{"formula": "trigonal RbCaSbBr6", "sg": "P312", "xc": "DFT (LDA)", "remark": "doubtful: it relaxed to a cell whose proportions differ from the given one's by over 8%", "atomic volume [Å³/atom]": 34.4}
{"formula": "rhombohedral InS", "sg": "R-3m", "xc": "r2SCAN+D3(BJ)", "atomic volume [Å³/atom]": 26.5, "expt.": "InS (Pnnm): volume = 23.29 Å³/atom (diffraction)"}
{"formula": "rhombohedral NiZrO3", "sg": "R-3", "xc": "r2SCAN+rVV10", "atomic volume [Å³/atom]": 11.2}
{"formula": "Cs2Cu2Cl2IBr", "sg": "Amm2", "case": "+4.5% uniaxial strain along [001]", "xc": "DFT (r2SCAN)", "atomic volume [Å³/atom]": 32.5}
{"formula": "orthorhombic TaNbMo8", "sg": "Cmmm", "case": "+2% biaxial strain in the (001) plane", "xc": "hybrid DFT (HSE06)", "atomic volume [Å³/atom]": 16.2}
{"formula": "trigonal ZnLaPt2Al2", "sg": "P-3m1", "xc": "SevenNet-l3i5 (machine-learned potential)", "atomic volume [Å³/atom]": 19.0}
{"formula": "rhombohedral Sc3Sb2", "sg": "R-3m", "xc": "r2SCAN-L", "atomic volume [Å³/atom]": 25.7}
{"formula": "Cu2AlGaS4", "sg": "I-4", "xc": "PET-OMat-S (machine-learned potential)", "atomic volume [Å³/atom]": 18.9}
{"formula": "orthorhombic Cd2HgSTe2", "sg": "Imm2", "xc": "DFT (LDA)", "atomic volume [Å³/atom]": 30.1}
{"formula": "trigonal RbMoSeO6", "sg": "P312", "case": "+3% uniaxial strain along [11-20]", "xc": "DFT (r2SCAN)", "atomic volume [Å³/atom]": 15.9}
{"formula": "Y2ScInN4", "sg": "Cmmm", "case": "-2.4% biaxial strain in the (001) plane", "xc": "TM", "atomic volume [Å³/atom]": 13.0}
{"formula": "tetragonal LaLuCu2O2Se2", "sg": "P4mm", "case": "+1% biaxial strain in the (100) plane", "xc": "DFT (PBEsol)", "atomic volume [Å³/atom]": 16.6}